Simulation summary

SrSnS2 [R-3m], on the lattice of SrPbS2
functional: DSH
calculated band gap: 2.13 eV

GeC [P4₂/mnm], on the lattice of SiC
functional: DD-r2SCANH
calculated band gap: 3.21 eV

MgHg₂Zn₂O₅ [R3m]
functional: HSE
calculated band gap: 0.74 eV

Sc₅C₃N [P6₃mc], +4.5% shear strain between [0001] and [1-100]
functional: rev-vdW-DF2
remark: doubtful: the gap is so narrow that the bands may be crossed or inverted
calculated band gap: 0.04 eV

Fe₄Al₃Ge [P4/mmm]
functional: PBEsol+DMFT
calculated band gap: 0.00 eV

delafossite PdCoO₂ [R3̄m], +3.6% shear strain between [11-20] and [0001]
functional: HSE
calculated band gap: 0.00 eV
experiment: unstrained PdCoO2 (R-3m): band gap 0 eV (a metal, no gap)

Ca2Nb2O7 [Cmc21]
functional: HISS
calculated band gap: 5.23 eV
experiment: Ca2Nb2O7 (phase not stated): band gap 4.3 eV (powder)

HfLiZn [P-6m2]
functional: WC+SOC
calculated band gap: 0.00 eV

AlInGa₂Sb₃As [Cm]
functional: HISS
calculated band gap: 1.00 eV

CuIn₃Sb₂Te₂ [P4̄m2]
functional: LDA
calculated band gap: 0.00 eV

V₃Cu₂ [I4/mmm]
functional: mBEEF
calculated band gap: 0.00 eV

Ga₃Al₂AsBi₄ [Imm2], on the lattice of Ga3Al2AsSb4
functional: LDA
calculated band gap: 0.00 eV

CaIrRuGe₂ [I4̄m2]
functional: HSE
calculated band gap: 0.00 eV

Cd₂Al₂Se₃Te₂ [P3̄m1]
functional: PBEsol+D3(BJ)
calculated band gap: 0.95 eV

In2PtAg [P4/mmm]
functional: LDA+SOC
calculated band gap: 0.00 eV

Rb₂HgSiSe₄ [I4̄2m]
functional: HISS
calculated band gap: 3.22 eV

LiSr2AgO4 [P4/mmm], +3% uniaxial strain along [001], other dimensions held
functional: r2SCAN+rVV10
calculated band gap: 1.04 eV

Mg₂CdZnO₄ [I4̄2m]
functional: r2SCAN+D3(BJ)
calculated band gap: 1.93 eV

MgSe₂ [C2/m]
functional: HSE
calculated band gap: 0.78 eV

K₄Na₂PSb [P6̄m2]
functional: GGA-PBEsol
calculated band gap: 0.32 eV

MgCd₂HgS₄ [I4̄2m], +1% biaxial strain in the (001) plane
functional: HSE
calculated band gap: 2.12 eV

Ba₃V₂O₈ [R3̄m]
functional: PBE0
calculated band gap: 6.16 eV
experiment: band gap 3.8 eV (powder, diffuse reflectance)

AlRh₂NiC [P4/mmm]
functional: HISS
calculated band gap: 0.00 eV

Cs3NbO4 [Imm2]
functional: r²SCAN
calculated band gap: 4.04 eV